Computed values

| crystal | space group | system | functional | remark | result | experiment |
|---|---|---|---|---|---|---|
| ordered SrHf₀.₅Ti₀.₅O₃ | P4/mmm | at p = 6 GPa | PBEsol | - | volume change -3.072 % | - |
| TiPbBr₆ | - | two-dimensional structure | LDA | - | direction-averaged hole mass mh (harmonic mean) 0.920 m₀ | - |
| gamma-GeTe | - | - | r²SCAN | doubtful: it includes the strain energy of another functional's geometry | relative energy (rocksalt phase = 0) -4.13 meV/atom | - |
| SnRu₂Sr₃O₉ | Cmmm | -0.75% biaxial strain parallel to (001) | PBE | - | maximum distance from Sn to its first-shell neighbors 2.037 Å; out-of-plane strain normal to (001) 0.399 % | - |
| Mg | Fm-3m | - | MEAM (force field) | - | average volume per atom 23 A^3/atom | Mg (P63/mmc): volume = 23.79 Å³/atom (diffraction) |
| ZrSi₂O₆ | C2 | - | PBE | - | average volume per atom 16 A^3/atom | - |
| HfSn₂SiO₈ | P2 | using the Sn₂GeSiO₈ cell parameters | PBEsol | - | direction-averaged hole mass mh (harmonic mean) 2.150 m₀ | - |
| GaB₅N₄P₂ | P3m1 | - | PBE+D3(BJ) | - | unit cell dimension a 2.861 Å; cell length c 19.64 Å; density 2.883 g/cm³; average nearest-neighbor distance 1.691 Å | - |
| K2NiF4-type PbBa₂O₄ | - | - | PBE | doubtful | shortest center-to-vertex distance in the Ba coordination polyhedron 2.544 Å; maximum distance from Ba to its first-shell neighbors 2.544 Å | - |
| CoBe₁₂ | I4/mmm | - | PET-OMat-S (machine-learned potential) | - | average volume per atom 8 A^3/atom | - |
| PbGeCS | P3m1 | - | LDA | - | D(E) averaged from about 0.2 eV below to about 0.2 eV above EF 0.468 states/eV per atom; Fermi velocity averaged over the Fermi surface 5.619 10⁵ m/s | - |
| NiCo₈Fe | P3m1 | - | PBEsol | - | net magnetization 1.5 Bohr magnetons per atom | - |